DFT (PBEsol) run on Ti2CrIr2CuGa2 (P-4m2, #115), +1.5% [100] uniaxial strain, lateral dimensions fixed finished: calculated energy gap = 0.00 eV
TASK run on NbRu5CoAl5 (I-4m2, #119), P = 9 GPa finished: calculated energy gap = 0.00 eV
HSEsol run on IrNi5 (P-62m, #189), P = 4 GPa finished: calculated energy gap = 0.00 eV
r2SCAN meta-GGA run on InAl5P5Sb (Cm, #8) finished: calculated energy gap = 1.10 eV
GW (G0W0@HSE06) run on Ba3CaHf2S8 (P-3m1, #164) finished: calculated energy gap = 4.00 eV
DFT-LDA run on h-BN (P63/mmc) finished: calculated energy gap = 3.40 eV [lab value: band gap 6.0 eV (hexagonal)]
DFT-LDA run on tantalum diarsenide (C2/m, #12), [010]–[001] shear strain: +0.75% finished: calculated energy gap = 0.00 eV
GW (G0W0@PBEsol) run on Cs2SiF6 (Fm-3m) finished: calculated energy gap = 10.75 eV
r2SCAN-L run on H4CrNBr3 (P63, #173) finished: calculated energy gap = 0.00 eV
r2SCAN meta-GGA run on MgLa2SiO6 (R-3, #148) finished: calculated energy gap = 4.47 eV
SCC-DFTB+LJ (tight binding) run on C40H42 (P-1, #2) finished: calculated energy gap = 1.83 eV [lab value: C40H42 (P-1): optical gap 2.47 eV (film, optical absorption onset)]
HSE06 hybrid DFT run on 4H-ZnS (P63mc), +1% biaxial strain in the (11-20) plane, other dimensions held finished: calculated energy gap = 3.24 eV [lab value: unstrained ZnS (4H, P63mc): band gap 3.85 eV]
GW (G0W0@HSE06) run on In3Al2P3Sb2 (Imm2) finished: calculated energy gap = 1.34 eV
HSE06 hybrid DFT run on BaSrSc4O8 (F-43m, #216) finished: calculated energy gap = 5.03 eV
DFT (PBEsol) run on TiNbCo5Pt (Pmm2, #25) finished: calculated energy gap = 0.00 eV
HSE06 hybrid DFT run on Ni5Si (Pmmn, #59), FM spin arrangement finished: calculated energy gap = 0.00 eV
DFT (PBEsol) run on MnCuSn (I4mm, #107), P = 8 GPa finished: calculated energy gap = 0.00 eV
r2SCAN meta-GGA run on Co2Ag3Al2 (C2/m, #12), -2.4% biaxial strain parallel to (001) finished: calculated energy gap = 0.00 eV
WC run on Ag3SbO4 (C2/c, #15) finished: calculated energy gap = 0.00 eV
r2SCAN+D3(BJ) run on InGa5Te3Se3 (Cm, #8), (001) plane strained biaxially by +1%, remaining dimensions unchanged finished: calculated energy gap = 1.28 eV
HSE06 hybrid DFT run on MgAl2B6 (P6/mmm, #191) finished: calculated energy gap = 0.00 eV
WC run on HfSn3O8 (P422, #89) finished: calculated energy gap = 1.59 eV
HSE06 hybrid DFT run on TaVTi2Se8 (P-1, #2) finished: calculated energy gap = 0.00 eV
B1WC run on NaKIn2O2 (Cm, #8) finished: calculated energy gap = 0.78 eV